In experiments on AgInS2 (chalcopyrite, I-42d), the density is 5 g/cm³ (low-temperature form). Within PBEsol, hexagonal AIS (AgInS2) [P6_3/mmc] is found to have a mass per unit volume of 6.120 g/cm3, an average nearest-neighbor distance of 2.662 Å, a unit cell dimension a of 3.710 Å, a lattice constant c of 13.06 Å and a ⟨dNN⟩ (Ag site, 6-fold coordination) of 2.760 Å.
When Ge3N4 (Fd-3m) is measured, the density is 6.57 g/cm³ (γ, spinel) and a = 8.213 Å (powder, X-ray diffraction). γ-germanium(IV) nitride [Fd-3m] was studied in PBE, where its mass per unit volume equals 6.318 g/cm3, its average nearest-neighbor distance equals 1.948 Å, its unit cell dimension a equals 8.320 Å and its shortest distance between germanium and a neighbouring atom equals 1.922 Å.
TiTaGeSi3 [C2] was studied in PBE, where its mass per unit volume equals 7.177 g/cm3, its average nearest-neighbor distance equals 2.574 Å, its unit cell dimension a equals 4.866 Å, its unit-cell parameter b equals 8.427 Å, its lattice constant c equals 4.985 Å and its β (conventional cell) equals 119.2 degrees.
Experiment gives unstrained AlPd (cubic, Pm-3m) a density of 7.812 g/cm³ (phase stable above 1128 K, X-ray). Within PBEsol, CsCl-type AlPd (uniaxial [110] strain of -1.6%) is found to have a mass per unit volume of 7.894 g/cm3, an average nearest-neighbor distance of 2.620 Å, a minimum distance from Pd to its nearest neighbors of 2.620 Å, a first-shell Pd bond distance (max.) of 2.644 Å and an average Poisson strain of 0.627 %.
Experiment gives unstrained ZrN (B1, Fm-3m) a density of 7.3 g/cm³ (X-ray). rock-salt zirconium mononitride [Fm-3m] (biaxial ε∥ = -1.5%, (001) plane) was studied in PBE, where its mass per unit volume equals 7.372 g/cm3, its average nearest-neighbor distance equals 2.264 Å, its minimum distance from Zr to its nearest neighbors equals 2.264 Å, its first-shell Zr bond distance (max.) equals 2.313 Å and its strain along the (001) plane normal equals 0.642 %.
monoclinic PdTi3Ge2Si2 [Pm] was studied in PBE, where its mass per unit volume equals 5.778 g/cm3, its average nearest-neighbor distance equals 2.572 Å, its unit cell dimension a equals 6.081 Å, its unit-cell parameter b equals 3.023 Å, its lattice constant c equals 7.059 Å and its β (conventional cell) equals 90.66 degrees.
PtPd2CoSi4 [Pm] was studied in PBE, where its mass per unit volume equals 8.443 g/cm3, its average nearest-neighbor distance equals 2.370 Å, its unit cell dimension a equals 5.489 Å, its unit-cell parameter b equals 3.447 Å, its lattice constant c equals 6.020 Å and its β (conventional cell) equals 90.33 degrees.
Within PBE, cubic LiRhIn2 [Fm-3m] is found to have a mass per unit volume of 8.114 g/cm3, an average nearest-neighbor distance of 2.826 Å, a unit cell dimension a of 6.526 Å and a ⟨dNN⟩ (Rh site, 8-fold coordination) of 2.826 Å.
In experiments on Sn (β, I41/amd), the density is 7298.4 kg/m³ (288 K). Sn [Fm-3m] was studied in PBE, where its mass per unit volume equals 7.009 g/cm3, its average nearest-neighbor distance equals 3.413 Å, its unit cell dimension a equals 4.827 Å and its shortest distance between tin and a neighbouring atom equals 3.413 Å.
Within PBEsol, trigonal InSc3Al2N6 [P3m1] is found to have a mass per unit volume of 4.091 g/cm3, an average nearest-neighbor distance of 1.998 Å, a unit cell dimension a of 3.379 Å, a lattice constant c of 15.92 Å and a ⟨dNN⟩ (Sc site, 4-fold coordination) of 2.066 Å.
Fe2CoPt [Immm] was studied in PBE, where its mass per unit volume equals 11.84 g/cm3, its average nearest-neighbor distance equals 2.481 Å, its unit cell dimension a equals 2.895 Å, its unit-cell parameter b equals 4.251 Å, its lattice constant c equals 8.338 Å and its ⟨dNN⟩ (Pt site, 12-fold coordination) equals 2.699 Å.
Within PBE, monoclinic ordered Ga0.5Al0.5Sb0.25As0.75 [Cm] is found to have a mass per unit volume of 4.458 g/cm3, an average nearest-neighbor distance of 2.507 Å, a unit cell dimension a of 13.74 Å, a unit-cell parameter b of 4.144 Å, a lattice constant c of 7.175 Å and a β (conventional cell) of 100.0 degrees.
Within PBEsol, tetragonal CdVO2Se [P4/mmm] is found to have a mass per unit volume of 6.273 g/cm3, an average nearest-neighbor distance of 2.168 Å, a unit cell dimension a of 3.727 Å, a lattice constant c of 5.228 Å and a ⟨dNN⟩ (V site, 4-fold coordination) of 1.864 Å.
Within PBEsol, rhombohedral ZnRuP2 [R3m] is found to have a mass per unit volume of 5.149 g/cm3, an average nearest-neighbor distance of 2.260 Å, a unit cell dimension a of 3.722 Å, a lattice constant c of 18.42 Å and a ⟨dNN⟩ (Zn site, 4-fold coordination) of 2.336 Å.
Within PBEsol, orthorhombic SrTiO2Se [Pmm2] is found to have a mass per unit volume of 4.710 g/cm3, an average nearest-neighbor distance of 2.178 Å, a unit cell dimension a of 3.817 Å, a unit-cell parameter b of 4.899 Å, a lattice constant c of 4.647 Å and a ⟨dNN⟩ (Sr site, 2-fold coordination) of 2.982 Å.
CoAl2 [Cmmm] was studied in LDA, where its mass per unit volume equals 5.108 g/cm3, its average nearest-neighbor distance equals 2.450 Å, its unit cell dimension a equals 4.113 Å, its unit-cell parameter b equals 12.21 Å, its lattice constant c equals 2.923 Å and its ⟨dNN⟩ (Co site, 12-fold coordination) equals 2.617 Å.
orthorhombic Ni3Ag3Sn2 [Pmm2] was studied in PBEsol, where its mass per unit volume equals 10.02 g/cm3, its average nearest-neighbor distance equals 2.661 Å, its unit cell dimension a equals 4.412 Å, its unit-cell parameter b equals 5.613 Å, its lattice constant c equals 4.933 Å and its ⟨dNN⟩ (Ag site, 12-fold coordination) equals 2.807 Å.
CaZrPb2Si2 [Imm2] was studied in PBE, where its mass per unit volume equals 6.481 g/cm3, its average nearest-neighbor distance equals 2.850 Å, its unit cell dimension a equals 3.534 Å, its unit-cell parameter b equals 3.781 Å, its lattice constant c equals 23.09 Å and its mean first-shell distance at the Pb site equals 2.920 Å.
rhombohedral NaAg7O4 [R-3m] was studied in r²SCAN, where its mass per unit volume equals 6.470 g/cm3, its average nearest-neighbor distance equals 2.061 Å, its unit cell dimension a equals 6.561 Å, its lattice constant c equals 17.39 Å and its ⟨dNN⟩ (Na site, 2-fold coordination) equals 2.125 Å.
monoclinic K4P3I3 [Cm] was studied in PBE, where its mass per unit volume equals 2.159 g/cm3, its average nearest-neighbor distance equals 2.964 Å, its unit cell dimension a equals 11.94 Å, its unit-cell parameter b equals 8.579 Å, its lattice constant c equals 9.931 Å and its β (conventional cell) equals 107.7 degrees.
rhombohedral Ba2BiTaO6 (biaxial ε∥ = +2.4%, (10-10) plane) was studied in PBEsol (remark: doubtful: the cells may differ in a second way, such as a distortion that only some of them made, so their differences needn't come from the stated change), where its mass per unit volume equals 7.918 g/cm3, its average nearest-neighbor distance equals 2.182 Å and its strain along the (10-10) plane normal equals -2.941 %.
rhombohedral Lu2SbBi [R-3m] was studied in PBEsol, where its mass per unit volume equals 10.12 g/cm3, its average nearest-neighbor distance equals 3.022 Å, its unit cell dimension a equals 4.289 Å, its lattice constant c equals 21.03 Å and its ⟨dNN⟩ (Sb site, 6-fold coordination) equals 3.009 Å.
Within PBEsol, Li2Eu [Fd-3m] is found to have a mass per unit volume of 3.455 g/cm3, an average nearest-neighbor distance of 3.218 Å, a unit cell dimension a of 8.607 Å and a ⟨dNN⟩ (Eu site, 16-fold coordination) of 3.608 Å.
Within PBE, cubic ordered InSb0.75As0.25 [P-43m] is found to have a mass per unit volume of 5.378 g/cm3, an average nearest-neighbor distance of 2.778 Å, a unit cell dimension a of 6.524 Å and a ⟨dNN⟩ (As site, 4-fold coordination) of 2.731 Å.